DFT results

HSE predicts that CoIr$_{2}$PdY$_{2}$ (space group #12) (remark: not the ground state) has a mean density of states in a window of roughly ±0.2 eV centred on E$_{F}$ of 0.367 states/eV per atom, an electron spin polarization in an energy window around E$_{F}$ of -14.31 % and a highest spin magnetic moment among all atomic sites of 2.094 Bohr magnetons.
HSE gives AsCaInSe (space group #160) a calculated min. direct gap of 1.036 eV.
HSE predicts that Br$_{12}$Pb$_{3}$Rb$_{4}$Sn (space group #87) has a calculated band gap of 2.20 eV.
GGA-PBEsol gives Mn3Fe2Co2 (space group Cm) a lattice parameter a of 16.03 Å, a lattice parameter b of 3.904 Å, a lattice parameter c of 2.394 Å, a theoretical density of 8.801 g/cm3, a mean nearest-neighbour (NN) spacing of 2.372 Å and a conventional-cell β of 96.60 degrees.
LDA predicts that TiNiSi-type GePtTi (strained +4.5% in shear between [001] and [100]) (remark: doubtful: the average over energy may be far from the value at the Fermi level itself, and can even change the other way) has a mean density of states in a window of roughly ±0.4 eV centred on E$_{F}$ of 0.490 states/eV per atom.
r²SCAN predicts that AgAuPd$_{6}$ (space group #123) (lattice fixed to that of Pd$_{6}$AuCu) has an isotropic shear modulus μ (Hill approximation) of 61.16 GPa, a VRH Young's modulus of 167.5 GPa, an elastic constant C$_{11}$ of 260.5 GPa, an elastic constant C$_{12}$ of 188.2 GPa, an elastic constant C$_{13}$ of 192.1 GPa and an elastic constant C$_{33}$ of 259.5 GPa.
MACE-MPA-0 (machine-learned potential) predicts that Mg$_{4}$STe$_{3}$ (space group #160) has a heat of formation of -0.98 eV/atom.
SevenNet-l3i5 (machine-learned potential) predicts that Ge$_{4}$MoW (space group #22) has a mean atomic volume of 15.6 Å^3/atom.
r²SCAN predicts that Pd4Cu5 (space group Immm) has a frequency of the lowest Γ-point optical mode (negative values denote imaginary frequencies) of 21.31 1/cm.
r²SCAN gives Ni$_{7}$Zr (space group #187) a mean atomic volume of 11.7 Å^3/atom.
HSE predicts that Mg$_{3}$Nb$_{2}$S$_{8}$ (space group #12) has a calculated min. direct gap of 2.711 eV.
PET-OMat-S (machine-learned potential) gives Co$_{3}$Ge$_{4}$RuY$_{2}$ (space group #115) a heat of formation of -0.61 eV/atom.
r²SCAN gives Co$_{6}$Si$_{4}$Ti (space group #187) a mean density of states in a window of roughly ±0.4 eV centred on E$_{F}$ of 0.688 states/eV per atom.
r²SCAN predicts that Au$_{3}$CoIn$_{3}$Ni$_{3}$ (space group #156) has a heat of formation of -0.03 eV/atom.
HSE predicts that NaLiZnS2 (space group P3m1) (on the lattice of NaLiZnSe2) has a calculated band gap of 2.62 eV. When unstrained NaLiZnS2 (alloy, P-3m1) is measured, the band gap is 3.41 eV (UV-Vis transmission).
LDA gives InSb3Se2Te4 (space group Imm2) a calculated band gap of 0.00 eV.
GGA-PBEsol predicts that AlNiRu (space group #156) has a shear sound speed (polycrystalline) of 3.493 km s⁻¹ and a θ$_{D}$^el of 494.0 K.
r²SCAN-L gives GeS$_{2}$ (space group #205) (remark: doubtful: it includes the strain energy of another functional's geometry) a total energy with respect to the P3121 structure of 354.6 meV per atom.
LDA predicts that alpha-Na$_{2}$O$_{4}$U has a calculated min. direct gap of 1.933 eV.
PBEsol+SOC predicts that CoFe$_{3}$Hf$_{4}$ (space group #123) has a mean density of states in a window of roughly ±0.2 eV centred on E$_{F}$ of 0.650 states/eV per atom, a highest spin magnetic moment among all atomic sites of 0.338 Bohr magnetons and a magnitude of the largest atomic orbital magnetic moment of 0.020 Bohr magnetons.
HSE predicts that Ba3SrNi2Bi2O12 (space group P-4m2) has a calculated band gap of 0.00 eV.
M05-2X predicts that AsBi$_{2}$Li$_{4}$PSr$_{4}$ (space group #187) has a calculated min. direct gap of 3.773 eV.
GGA-PBEsol predicts that Co$_{2}$CrGe Heusler alloy (biaxially strained by -3% in the (110) plane) (remark: doubtful) has an energy relative to the unstrained structure of 30.66 meV per atom.
r²SCAN predicts that IrSn (space group #14) has a mean atomic volume of 17.8 Å^3/atom. Measurements on IrSn (P63/mmc) find a volume of 19.05 Å³/atom (diffraction).